r²SCAN+rVV10 run on Cl₄I₂Rb₂Re (space group I4/m) finished: largest atomic moment = 1.82 μB, magnetisation = 0.00 T, lead of parallel spins over the best other order = -17 meV per magnetic atom
r²SCAN+U run on CePO₄ (cerium orthophosphate) (space group P2₁/m) (remark: the magnetic order is undecided) finished: largest atomic moment = 0.94 μB, magnetisation = 0.15 T, lead of parallel spins over the best other order = 0.0 meV per magnetic atom
r²SCAN+U run on Fe₂La₃NaO₉ (space group P3c1) (remark: the magnetic order is undecided) finished: largest atomic moment = 3.60 μB, magnetisation = 0.00 T, lead of parallel spins over the best other order = -1 meV per magnetic atom
r²SCAN+rVV10 run on CuF₄K (space group Pnma) finished: largest atomic moment = 1.11 μB, magnetisation = 0.00 T, lead of parallel spins over the best other order = -204 meV per magnetic atom
r²SCAN run on GeTiZn (space group P6₃/mmc) finished: largest atomic moment = 0.40 μB, magnetisation = 0.12 T, size of the spin polarisation at Fermi level = 25 %, lead of parallel spins over the best other order = 0.0 meV per magnetic atom
r²SCAN run on Cs2CoMn2S4 (space group C222) finished: largest atomic moment = 4.09 μB, magnetisation = 0.00 T, lead of parallel spins over the best other order = -209 meV per magnetic atom
r²SCAN run on FrMn2As2 (space group I4/mmm) finished: largest atomic moment = 3.80 μB, magnetisation = 0.00 T, size of the spin polarisation at Fermi level = 0.0 %, lead of parallel spins over the best other order = -169 meV per magnetic atom
r²SCAN+U run on Ba₂FeO₆U (space group Fm3̄m) finished: largest atomic moment = 4.01 μB, magnetisation = 0.48 T, lead of parallel spins over the best other order = 20 meV per magnetic atom
r²SCAN run on AlGaMn₂ (space group P4/mmm) finished: largest atomic moment = 3.31 μB, magnetisation = 0.00 T, size of the spin polarisation at Fermi level = 0.0 %, lead of parallel spins over the best other order = -59 meV per magnetic atom
r²SCAN run on Cu₇O₁₂Y (space group Im3̄) finished: largest atomic moment = 0.76 μB, magnetisation = 0.00 T, lead of parallel spins over the best other order = -101 meV per magnetic atom
r²SCAN run on KMn₂O₆Y (space group Cmmm) finished: largest atomic moment = 2.36 μB, magnetisation = 0.00 T, lead of parallel spins over the best other order = -83 meV per magnetic atom
r²SCAN run on Au₅EuNaSi₃ (space group P4mm) finished: largest atomic moment = 6.83 μB, magnetisation = 0.41 T, size of the spin polarisation at Fermi level = 24 %, lead of parallel spins over the best other order = 0.0 meV per magnetic atom
r²SCAN run on tetragonal copper manganese arsenide finished: largest atomic moment = 3.48 μB, magnetisation = 0.00 T, size of the spin polarisation at Fermi level = 0.0 %, lead of parallel spins over the best other order = -111 meV per magnetic atom; vs expt.: MnCuAs (tetragonal Cu2Sb type, P4/nmm): ordered moment 3.6 μB (film, for Mn, 300 K, neutron diffraction)
r²SCAN run on Mn₂Sb₂Sr (space group I4₁md) finished: largest atomic moment = 4.16 μB, magnetisation = 0.00 T, lead of parallel spins over the best other order = -308.8 meV per magnetic atom
r²SCANh run on LiOsO2F2 (space group I41md) finished: largest atomic moment = 1.06 μB, magnetisation = 0.00 T
GGA-PBE run on FeH₅Li₂ (space group Cmcm) finished: largest atomic moment = 0.83 μB, magnetisation = 0.22 T, size of the spin polarisation at Fermi level = 90 %, lead of parallel spins over the best other order = 1 meV per magnetic atom
r²SCAN run on ThMn2H6 (space group Imm2) finished: largest atomic moment = 3.62 μB, magnetisation = 0.00 T, size of the spin polarisation at Fermi level = 0.0 %, lead of parallel spins over the best other order = -29 meV per magnetic atom
r²SCAN+U run on RbCo2F7 (space group I41/amd) finished: largest atomic moment = 3.03 μB, magnetisation = 0.00 T, lead of parallel spins over the best other order = -31.4 meV per magnetic atom
r²SCAN run on CaFe₂P₄ (space group I4/mmm) finished: largest atomic moment = 1.06 μB, magnetisation = 0.21 T, size of the spin polarisation at Fermi level = 50 %, lead of parallel spins over the best other order = 8 meV per magnetic atom
r²SCAN+U run on CrFO (space group P2₁/c) finished: largest atomic moment = 2.33 μB, magnetisation = 0.00 T, lead of parallel spins over the best other order = -20.4 meV per magnetic atom
r²SCAN run on KNpO₃ (space group Pm3̄m) finished: largest atomic moment = 1.83 μB, magnetisation = 0.00 T
r²SCAN+U run on orthorhombic dilithium iron tetrachloride (space group Imma) finished: largest atomic moment = 3.61 μB, magnetisation = 0.00 T, lead of parallel spins over the best other order = -1 meV per magnetic atom
GGA-PBE run on CrK₂S₂ (space group Immm) finished: largest atomic moment = 3.23 μB, magnetisation = 0.00 T, lead of parallel spins over the best other order = -10.5 meV per magnetic atom
r²SCAN run on LaO₆Os₂ (space group P2₁/m) finished: largest atomic moment = 0.41 μB, magnetisation = 0.00 T, size of the spin polarisation at Fermi level = 0.0 %, lead of parallel spins over the best other order = -22 meV per magnetic atom
r²SCAN+rVV10 run on Ag₂Cl₄I₂Re (space group I4/mmm) finished: largest atomic moment = 1.59 μB, magnetisation = 0.00 T, size of the spin polarisation at Fermi level = 0.0 %, lead of parallel spins over the best other order = -60 meV per magnetic atom
r²SCAN+U+rVV10 run on RaMnO(BO3) (space group Pnma) (remark: the magnetic order is undecided) finished: largest atomic moment = 3.28 μB, magnetisation = 0.51 T, lead of parallel spins over the best other order = 0.0 meV per magnetic atom
r²SCAN run on Co3AgN (space group Pm-3m) finished: largest atomic moment = 1.63 μB, magnetisation = 1.06 T, size of the spin polarisation at Fermi level = 64 %, lead of parallel spins over the best other order = 78 meV per magnetic atom
r²SCAN+U run on MnTcI2Br4 (space group C2) finished: largest atomic moment = 4.53 μB, magnetisation = 0.00 T, lead of parallel spins over the best other order = -12 meV per magnetic atom
HSE run on BaSrCrF6 (space group Pmmm) finished: largest atomic moment = 2.91 μB, magnetisation = 0.00 T, lead of parallel spins over the best other order = -29 meV per magnetic atom
r²SCAN+rVV10 run on FeSbO₄ (ferric antimonate) (space group I4₁md) finished: largest atomic moment = 3.87 μB, magnetisation = 0.00 T, lead of parallel spins over the best other order = -154 meV per magnetic atom
r²SCAN run on GeSc₆Zr (space group P6̄m2) finished: largest atomic moment = 0.36 μB, magnetisation = 0.17 T, size of the spin polarisation at Fermi level = 8 %, lead of parallel spins over the best other order = 29 meV per magnetic atom
r²SCAN run on Li₅Mg₃N₄ (space group P4̄3m) finished: largest atomic moment = 0.22 μB, magnetisation = 0.10 T, size of the spin polarisation at Fermi level = 98 %, lead of parallel spins over the best other order = 9 meV per magnetic atom